Computed values

Crystal	Space group	Case	Method	net spin moment [μB per atom]	experiment
CoPt2	I41/amd, #141	FM state	GGA-PBEsol	0.83	-
ZrV2Se4Te2	P3m1	spins alternating (10-10) planes	HSE	0.00	-
CrCo4Ga3	P4/mmm	-	PBEsol+SOC	0.43	CoCr0.25Ga0.75 (alloy): saturation moment per atom = 0.35 μB (0 K, quenched, bulk magnetic measurements)
C14H20CuF12N2O2	P2/c	at 1.5 GPa	DD-RSH-CAM	0.02	-
NiPt	Amm2, #38	uniaxial [001] strain of +1%	r²SCAN	0.64	unstrained Ni0.5Pt0.5 (alloy, Fm-3m): saturation moment per atom = 0.22 μB (average moment per atom)
Co2Fe5Pd	R3m, #160	-	r²SCAN	2.30	-
Ba2CaO7V2	Cmc21, #36	-	PBE+U	0.00	-
VRuCoGa	P4mm	-	r²SCAN	0.30	VRuCoGa (alloy, Pm-3m): saturation moment per atom = 0.21 μB (5 K, VSM magnetisation isotherm up to 40 kOe)